{"compound": "monoclinic ordered LiTa0.5Nb0.5O3", "space_group": "C2/m, #12", "method": "SevenNet-0 (machine-learned potential)", "enthalpy of formation [eV/atom]": -2.57}
{"compound": "Ga3AlO6", "space_group": "R3", "measured": "Al0.5Ga1.5O3 (alloy, monoclinic beta, C2/m): band gap = 5.15 eV (film, XPS energy loss onset)", "method": "GW (G₀W₀@PBEsol)", "theoretical E_gap [eV]": 4.93}
{"compound": "CrO3", "space_group": "Ama2", "system": "under -1.2% of biaxial strain in the (001) plane", "measured": "CrO3 (Ama2): a = 5.743, b = 8.557, c = 4.789 Å (diffraction, on the paper's own axes)", "method": "rVV10", "unit cell dimension a [Å]": 5.680, "lattice constant b [Å]": 8.377, "cell parameter along the c axis [Å]": 4.763}
{"compound": "marcasite-type iron diphosphide(010)", "system": "16.9 Å film", "method": "GGA-PBE", "remark": "doubtful", "valence band maximum below the vacuum level [eV]": 5.25}